Computed values

Q: What does HSE06 give for hexagonal Cl₃CsMg in P6₃/mmc?
A: The calculated minimum direct band gap is 6.484 eV.
When it is measured, the band gap is 8.5 eV.